DFT results

trigonal tellurium was studied in PBE+D3(BJ), where its lattice constant a equals 4.316 Å and its c lattice constant equals 5.967 Å. Experimentally, Te (P3121) has a = 4.457, c = 5.929 Å (selenium type, hexagonal).
carbon (Fd-3m) was studied in LDA, where its atomic volume equals 6 Å^3/atom. When it is measured, the volume is 5.67 Å³/atom (293 K, diffraction).
A (010) slab of AgTlTe (Pnma) (film 9.9 angstroms in thickness) was studied in PBE, where its ionization energy equals 4.7 eV.
InGa₂P₃ (Cm) was studied in r2SCAN, where its ΔEf equals -0.4 eV per atom.
Within PBEsol, Cd3Zn2S3Se2 (R3m) is found to have a ΔEf of -0.6 eV per atom.
Sn_C (q = 0) (site 2 of 3) in SnSi₄C₃Ge₂ (P3m1) (simulation box of 30 atoms) was studied in rev-vdW-DF2, where its density of electronic states g(E) within roughly 0.4 eV on either side of the Fermi level equals 0.141 states/eV per atom.
The (110) surface of PtNiGeSi (P4mm) (9.4 Å film) was studied in optB88-vdW, where its density of electronic states g(E) within roughly 0.2 eV on either side of the Fermi level equals 0.252 states/eV per atom.
Within r2SCAN, AgAl3 (P-6m2) is found to have an atomic volume of 16 Å^3/atom.
A nanosheet of SiGe₃H (Br-terminated in place of the outermost H) was studied in PBEsol, where its ionization energy equals 5.3 eV.
Within PBE, Mn_Ti in C14 Laves phase TiFe₂ (P6₃/mmc) (25% Mn doping) (remark: doubtful) is found to have a density of electronic states g(E) within roughly 0.4 eV on either side of the Fermi level of 1.053 states/eV per atom, a spin polarization P close to the Fermi level of -1.33 %, a total spin moment per cell of 14.61 Bohr magnetons and a largest local magnetic moment (spin contribution) of 3.270 Bohr magnetons.
Within PBEsol, a (110) slab of gadolinium dicarbide (I4/mmm) (film 7.8 angstroms in thickness) (remark: not the ground state) is found to have a density of electronic states g(E) within roughly 0.2 eV on either side of the Fermi level of 0.362 states/eV per atom, a spin polarization P close to the Fermi level of -24.35 % and a largest local magnetic moment (spin contribution) of 6.758 Bohr magnetons.
Al_Ru (q = 0) in CsCl-type ruthenium aluminide (32-atom cell, Al-rich growth conditions) was studied in r2SCAN, where its energy of formation equals -1.4 eV.
Within HSE06@PBE, a (11-20) slab of ordered ZnS₀.₅Se₀.₅ (P3m1) (film 9.6 angstroms in thickness) is found to have an ionization energy of 6.5 eV.
wurtzite Si₀.₅Ge₀.₅ (P6₃mc) was studied in PBE, where its B0 equals 74 GPa.
ordered Sn₀.₅Ge₀.₅ (Pmma) was studied in rVV10 (remark: doubtful), where its density of electronic states g(E) within roughly 0.2 eV on either side of the Fermi level equals 0.146 states/eV per atom.
Within PBEsol, Te_Cl in Na₂HCl (R-3m) (-0.8% equibiaxial strain in (0001) ∥ cubic {111}, replacing 1 in every 7) is found to have a substitution energy of 4.1 eV.